Simulation summary

Mg2Si (Fm-3m) was studied in r²SCAN+rVV10, where its calculated band-gap energy equals 0.41 eV. In experiments on Mg2Si (Fm-3m), the band gap is 0.77 eV (cubic).
Within DFT-HSE06, Bi<sub>2</sub>HgO<sub>2</sub>S<sub>2</sub> (No. 12) is found to have a calculated band-gap energy of 2.52 eV.
NaCuS (No. 129) was studied in DD-r²SCANH with spin-orbit coupling, where its calculated band-gap energy equals 2.08 eV.
CrMoCl<sub>6</sub> (No. 43) was studied in HSE06+D3, where its calculated band-gap energy equals 2.52 eV.
LiNiI<sub>3</sub> (No. 161) was studied in DFT-r2SCAN, where its calculated band-gap energy equals 1.23 eV.
Within r²SCAN+rVV10, DyOCl (R-3m) (remark: 4f levels left out) is found to have a calculated band-gap energy of 4.77 eV. In experiments on DyOCl (tetragonal PbFCl-type, P4/nmm), the optical gap is 5.72 eV (powder, diffuse reflectance spectroscopy).
Within r²SCAN+rVV10, GdWO<sub>3</sub>N (No. 1) is found to have a calculated band-gap energy of 3.14 eV.
Within DFT-r2SCAN, ReMn6Ir6 (I4/mmm) is found to have a calculated band-gap energy of 0.00 eV.
Within DFT-HSE06, Rb2Te3 (Cmc21) is found to have a calculated band-gap energy of 1.13 eV.
Within DFT-HSE06, KAl(SO4)2 (P-3) is found to have a calculated band-gap energy of 8.09 eV.
Li2MnCl4 (Imma) was studied in DFT-r2SCAN, where its calculated band-gap energy equals 3.60 eV.
vacancy-ordered double perovskite cesium zirconium bromide was studied in DFT-HSE06, where its calculated band-gap energy equals 3.84 eV. Measurements on Cs2ZrBr6 (Fm-3m) find an optical gap of 3.76 eV (nanostructure, UV-visible absorption onset).
Within DFT-HSE06, KTiF<sub>3</sub> (No. 140) is found to have a calculated band-gap energy of 2.30 eV.
K<sub>3</sub>CuO<sub>2</sub>I (No. 11) was studied in DFT-r2SCAN, where its calculated band-gap energy equals 0.08 eV.
BaHgSe2 (Amm2) was studied in DFT-HSE06, where its calculated band-gap energy equals 1.96 eV. In experiments on BaHgSe2 (Pmc21), the band gap is 1.56 eV (optical diffuse reflectance spectroscopy).
Zr6Pd2Pt (I4/mcm) was studied in DFT-r2SCAN, where its calculated band-gap energy equals 0.00 eV.
Within r²SCAN+U, ZnNiCo<sub>3</sub>O<sub>8</sub> (No. 160) is found to have a calculated band-gap energy of 0.37 eV.
Within DFT-r2SCAN, MnNi6CuH2 (Fm-3m) is found to have a calculated band-gap energy of 0.00 eV.
Si<sub>2</sub>N<sub>3</sub>H<sub>3</sub>F<sub>2</sub> (No. 43) was studied in DFT-HSE06, where its calculated band-gap energy equals 6.25 eV.
Within r²SCAN+U+rVV10, KMnO2 (#8) is found to have a calculated band-gap energy of 2.34 eV.
strontium thorate (No. 62) was studied in DD-r²SCANH with spin-orbit coupling, where its calculated band-gap energy equals 6.19 eV.
Within DFT-r2SCAN, FeBe<sub>3</sub> (No. 221) is found to have a calculated band-gap energy of 0.00 eV.
LiBaAgS<sub>2</sub> (No. 119) was studied in r²SCAN+rVV10, where its calculated band-gap energy equals 1.67 eV.
Within DD-r²SCANH with spin-orbit coupling, La<sub>2</sub>CdGeO<sub>6</sub> (No. 148) is found to have a calculated band-gap energy of 5.66 eV.
AgSeS<sub>2</sub> (No. 5) (no spin) was studied in DFT-PBE, where its calculated band-gap energy equals 0.69 eV.
Fe4Mo2O13 (R-3) was studied in DFT-r2SCAN, where its calculated band-gap energy equals 0.00 eV.
Nb<sub>3</sub>N<sub>2</sub> (No. 167) was studied in DFT-r2SCAN, where its calculated band-gap energy equals 0.00 eV.
LuY3O6 (R-3) was studied in TASK, where its calculated band-gap energy equals 6.17 eV.
AgIr(SO<sub>4</sub>)<sub>2</sub> (No. 12) was studied in DFT-HSE06, where its calculated band-gap energy equals 3.63 eV.
Within DFT-HSE06, PtSeS (No. 156) is found to have a calculated band-gap energy of 1.25 eV.
BeB<sub>2</sub>C<sub>2</sub> (No. 44) was studied in DFT-HSE06, where its calculated band-gap energy equals 1.61 eV.
Within DFT-HSE06, Zn<sub>5</sub>(ClO<sub>4</sub>)(NO<sub>3</sub>)<sub>9</sub> (No. 1) is found to have a calculated band-gap energy of 4.46 eV.